Simulation summary

Compound; Space group; System; Method; Remark; Result; observed
Ti3Co3Si2Ge; P-6, hexagonal; -; SCAN; -; net magnetic moment μ 0.16 μ_B/atom; -
rock-salt ZrN; Fm-3m; C substituting for N, 1 in 16; LDA; -; electronic DOS in a window of about ±0.4 eV centered on the Fermi energy 0.315 states/eV per atom; -
alpha-cristobalite SiO2; P43212, tetragonal; (001) slab, film thickness 5.3 Å; PBEsol; -; "average nearest-neighbor distance 1.582 Å; film thickness (nucleus to nucleus) 4.129 Å; shortest interatomic contact 1.531 Å"; -
BiBr3; C2/m, monoclinic; -; PBE+D3(BJ); -; bulk modulus B 11 GPa; -
CrPtSe4; -; atomically thin sheet; PET-OMat-S (machine-learned potential); doubtful: the cell and its end members may not have kept one structure; mixing enthalpy ΔH_mix with respect to CrSe2 and PtSe2 in the same 2D structure 41.85 meV atom⁻¹; -
SnGeO4; I41/a; (001) surface, 5.5 Å film; HSE06@PBE; -; CBM depth below vacuum 6.35 eV; -
NiH; Fm-3m, cubic; (110) slab, film thickness 10.5 Å; PBE; -; work function 4.47 eV; -
Sb4S3Se3; Pmc21, orthorhombic; atomically thin sheet, 1L; PBE0@PBE; -; computed bandgap energy 2.27 eV; Sb4S3Se3 (alloy, Pnma): band gap = 1.33 eV (nanostructure, optical absorption)
PtRu2GaAl2; Cmmm, orthorhombic; (100) slab, film thickness 6.4 Å; PBEsol; -; work function 4.88 eV; -
CdI2-type MgI2; -; atomically thin sheet, number of layers: 2; PBE+D3(BJ); -; CBM depth below vacuum 2.73 eV; -
GeSi5C6; P3m1; neutral C-on-Ge antisite, 48-atom cell; PBE; -; "mean radial displacement of the defect's first coordination shell (positive outward) -0.266 Å; maximum host-atom displacement 0.287 Å"; -
ScInN2; R-3m, rhombohedral; -; HSEsol; -; computed bandgap energy 3.01 eV; -
PdNiBi2; P-3m1; -; PBEsol; -; frequency of the lowest Γ-point optical mode (negative values denote imaginary frequencies) 97.39 1/cm; -
Sc3AlIn2N6; Cm, monoclinic; -; MS2; doubtful: it includes the strain energy of another functional's geometry; E_form -1.10 eV atom⁻¹; -
1T-SnSe2; P-3m1; S substituting for Se, 1 in 18; r2SCAN+D3(BJ); -; substitution energy E_sub -0.17 eV; -
Cd3TeSSe; Cm, monoclinic; -; r2SCAN; -; E_form -0.70 eV atom⁻¹; -
HfVS4; P2/m, monoclinic; atomically thin sheet, number of layers: 2; PBE+D3(BJ); -; cleaving energy 0.52 J m⁻²; -
Cd9TeSe8; R3m, rhombohedral; well-separated dopants; r2SCAN; -; defect pairing energy (negative when pairing is favourable) -0.033 eV; -
CuPt-ordered In2PAs; -; -; r2SCAN; -; "computed largest gap near EF 0.477 eV; computed energy gap between occupied and unoccupied states 0.477 eV"; -
GeSn3O8; P2/m, monoclinic; -; r2SCAN; -; E_form -1.82 eV atom⁻¹; -
Ru2GeSi; P4/mmm, tetragonal; -; WC; -; electronic DOS in a window of about ±0.2 eV centered on the Fermi energy 0.169 states/eV per atom; -
Co4HfZrSi4; Cmmm; -; SCAN; doubtful: it includes the strain energy of another functional's geometry; E_form -0.77 eV atom⁻¹; -
GaS; -; substitutional As on the S site (As_S) in a sheet, biaxial strain ε∥ = +1.2%, As doping level 12.5%; PBE; -; "computed largest gap near EF 1.477 eV; computed energy gap between occupied and unoccupied states 0.107 eV"; -
Mo4S7Se; Pm, monoclinic; neutral Mo vacancy (V_Mo) (site 2 of 4), 24-atom host supercell; PBE; -; computed energy gap between occupied and unoccupied states 0.000 eV; -